According to r2SCAN, HfZr2N3 [Immm] has a density of electronic states g(E) within roughly 0.2 eV on either side of the Fermi level of 0.308 states/eV per atom.

At the PBE level, the (010) surface of GeSiO4 [P21/c] (4.4 Å film) shows a CBM depth below vacuum of 5.6 eV.

According to SCAN, a thin (111)-oriented layer of rhodium metal (approximately 9 Å thick) has a calculated bandgap of 0.0 eV.

According to PBE, a Li_Nb^{×} center in tetragonal lithium zinc niobate [P4122] (28-atom cell, chemical potentials of the pure elements) (remark: doubtful: it includes the strain energy of another functional's geometry) has an E_f of 11.0 eV.

According to PET-OMat-S (machine-learned potential), monoclinic Nb2S5 [C2] has a cell volume per atom of 27 A^3/atom.

At the PBEsol level, a Cl_B center (site 1 of 3) in hP12-tungsten diboride [P63/mmc] (on 1 of 32 sublattice sites) shows a cell length a of 3.029 Å, a unit-cell edge length c of 14.01 Å, a mean dopant-site bond length (CN = 3) of 2.277 Å and a relative change in mean atomic volume of 2.175 %.

At the PBE level, rhombohedral GeSb2Se2Te2 [R-3m] (remark: doubtful) shows a density of electronic states g(E) within roughly 0.2 eV on either side of the Fermi level of 0.108 states/eV per atom.

According to PBE+D3(BJ), a Si_Ga center (site 4 of 4) in trigonal ordered GaTe0.75Se0.25 [P3m1] (on 1 of 16 sublattice sites) has a cell length a of 4.011 Å, a unit-cell edge length c of 16.36 Å, a mean dopant-site bond length (CN = 4) of 2.574 Å and a relative change in mean atomic volume of -0.667 %.

At the revPBE level, the (100) surface of B3As2Sb [Imm2] (6.9 Å film) (remark: doubtful: it includes the strain energy of another functional's geometry) shows an E_surf of 1.2 J m⁻².

According to PBEsol, triclinic SbAsTa2O8 [P1] has a total (electronic + ionic) dielectric constant of 23.

At the PBE level, Rb substituting for K in K2PtF6 [P-3m1] (1 in 12) shows a substitutional energy of 0.0 eV.

According to LDA, monoclinic BiSb7Te3Se3 [Cm] has a Bi8Te3Se3–Sb8Te3Se3 mixing energy (C2/m endmembers as reference) of 9.064 meV/atom.

At the PBE level, the (10-10) gallium(III) nitride surface (11.2 Å thick) shows a CBM depth below vacuum of 4.2 eV. When it is measured, the electron affinity is 4.06 eV ((10-10) face, scanning tunnelling spectroscopy in vacuum).

At the PET-OMat-S (machine-learned potential) level, tetragonal Bi2NbVO8 [I-4m2] shows a cell volume per atom of 16 A^3/atom.

At the PBEsol level, the (100) surface of GaB2N3 [Imm2] (5.4 Å film) shows a calculated bandgap of 2.3 eV.

At the PBE level, a V_Fe^{×} center in tetragonal iron [I4/mmm] (32-atom cell, chemical potentials of the pure elements) shows an E_f of 2.1 eV. In the lab, Fe (α, Im-3m) shows a vacancy formation energy of 1.6 eV (paramagnetic).

At the PBEsol level, trigonal NbWC [P3m1] shows an elastic stiffness coefficient c13 of 181.1 GPa, an elastic stiffness coefficient c33 of 511.7 GPa, an elastic stiffness coefficient c44 of 140.7 GPa, a ν_VRH of 0.262, a longitudinal acoustic velocity (polycrystalline average) of 6.352 km/s and a polycrystalline transverse sound velocity of 3.605 km/s.

At the PET-OMat-S (machine-learned potential) level, hexagonal ordered CsMgBr1.5I1.5 [P-6m2] shows a formation enthalpy of -1.6 eV per atom.

At the PBE level, monoclinic W2MoGeSi5 [Cm] shows a cell volume per atom of 14 A^3/atom.

At the LDA level, a nanosheet of trigonal NbBiCl [P3m1] (2-layer) (remark: doubtful) shows an E_vac − E_F of 4.1 eV.

At the PBEsol level, cubic YAuPb [F-43m] shows a cell volume per atom of 25 A^3/atom. In the lab, it shows a volume of 25.39 Å³/atom (diffraction).

At the PBEsol level, the (100) tetragonal gallium antimonide surface [I-4m2] (16.3 Å thick) (remark: doubtful) shows an E_surf of 0.5 J m⁻².

At the r2SCAN level, the (11-20) hexagonal Ni3CuSn2 surface [P-6m2] (6.5 Å thick) shows a density of electronic states g(E) within roughly 0.2 eV on either side of the Fermi level of 0.676 states/eV per atom.

According to PBEsol, monoclinic W2MoSi4Ge2 [C2] has a formation enthalpy of -0.3 eV per atom.

According to r2SCAN, a N_O center (next to 1 Ti) in tetragonal ordered PbZr0.5Ti0.5O3 [P4mm] (4.17% N-doped) has a net spin magnetic moment per cell of 1 μB and a largest on-site spin moment of 0.473 μB.

At the PBEsol level, a Ge_Si center in tetragonal Co2HfSi2 [I4/mmm] (on 1 of 10 sublattice sites) shows a substitutional energy of 0.9 eV.

According to HSE06, the (10-10) hexagonal ordered Hg0.5Zn0.5Se surface [P63mc] (3.6 Å thick) has a CBM depth below vacuum of 4.0 eV.

According to PET-MAD-S 1.6 (machine-learned potential), a V_Ti^{×} center (11-fold site) in hexagonal Ti5Ga4 [P63/mcm] (Ga-rich environment, 36 atoms per supercell) has an E_f of 0.8 eV.

According to LDA, a Bi_Se center (site 1 of 3) in trigonal ordered InSe0.75S0.25 [P3m1] (on 1 of 12 sublattice sites) (remark: doubtful: it includes the strain energy of another functional's geometry) has a substitutional energy of 2.0 eV.

According to rVV10, a Ta_Zr center (site 1 of 2) in monoclinic HfZr2S2Se2Te2 [C2] (on 1 of 6 sublattice sites) has a density of electronic states g(E) within roughly 0.4 eV on either side of the Fermi level of 0.285 states/eV per atom.

At the PBEsol level, the (11-20) surface of Hg2SSe [P3m1] (6.4 Å film) shows a CBM depth below vacuum of 4.5 eV.

According to PBE+D3(BJ), the (11-20) trigonal CaAl2PbSi surface [P3m1] (8.7 Å thick) has a CBM depth below vacuum of 3.5 eV.